Computed values

LiZrIrGe (F-43m) | vdW-DF-cx (remark: without LO-TO splitting) | highest zone-center phonon frequency 427 cm⁻¹
antifluorite potassium sulphide | DFT-LDA (remark: without LO-TO splitting) | highest zone-center phonon frequency 182 cm⁻¹
HfSnSe2Te2 (P-3m1, No. 164), under uniaxial strain of -2.4% in the [0001] direction | rev-vdW-DF2 (remark: without LO-TO splitting) | highest zone-center phonon frequency 231 cm⁻¹
SiO2 (silica) (I-42d, No. 122) | DFT (PBEsol) (remark: without LO-TO splitting) | highest zone-center phonon frequency 1102 cm⁻¹ [expt.: SiO2 (rutile (stishovite), P42/mnm): highest zone-centre phonon 967 cm⁻¹ (Raman scattering)]
W2GaC (R3m) | PET-OMAD-S (machine-learned potential) (remark: without LO-TO splitting) | highest zone-center phonon frequency 700 cm⁻¹
fluorite-type iron disilicide, (001)-plane biaxial strain: +2.4% | DFT-LDA (remark: without LO-TO splitting) | highest zone-center phonon frequency 350 cm⁻¹
ilmenite nickel(II) titanate, under uniaxial strain of -1% in the [0001] direction | r2SCAN meta-GGA (remark: not the ground state; without LO-TO splitting) | highest zone-center phonon frequency 697 cm⁻¹ [expt.: unstrained NiTiO3 (R-3): highest zone-centre phonon 705 cm⁻¹ (powder, Raman spectroscopy)]
LaCu2Ni3 (P6/mmm, No. 191) | HSEsol (remark: without LO-TO splitting) | highest zone-center phonon frequency 296 cm⁻¹
SnTe (tin(II) telluride) (R-3m, No. 166), +1.5% biaxial strain parallel to (0001), zero out-of-plane strain | rVV10 (remark: without LO-TO splitting) | highest zone-center phonon frequency 151 cm⁻¹
Sr2Sc2Si2O (I4/mmm, No. 139) | DFT (PBEsol) (remark: without LO-TO splitting) | highest zone-center phonon frequency 412 cm⁻¹
C15b MgCu4Sn, +2% biaxial strain parallel to (001), zero out-of-plane strain | r2SCAN meta-GGA (remark: without LO-TO splitting) | highest zone-center phonon frequency 285 cm⁻¹
ordered Si0.5Sn0.5 (P63mc, No. 186), +2% biaxial strain parallel to (0001), zero out-of-plane strain | r2SCAN meta-GGA (remark: without LO-TO splitting) | highest zone-center phonon frequency 343 cm⁻¹
InGa5Sb6 (P3m1) | r2SCAN meta-GGA (remark: without LO-TO splitting) | highest zone-center phonon frequency 224 cm⁻¹
MnCoF6 (R-3) | HSE06 hybrid DFT (remark: not the ground state; without LO-TO splitting) | highest zone-center phonon frequency 629 cm⁻¹
BaZn2As2 (P4/mmm, No. 123) | DFT (PBEsol) (remark: without LO-TO splitting) | highest zone-center phonon frequency 174 cm⁻¹
W2NiAl3 (R-3m, No. 166) | r2SCAN meta-GGA (remark: without LO-TO splitting) | highest zone-center phonon frequency 608 cm⁻¹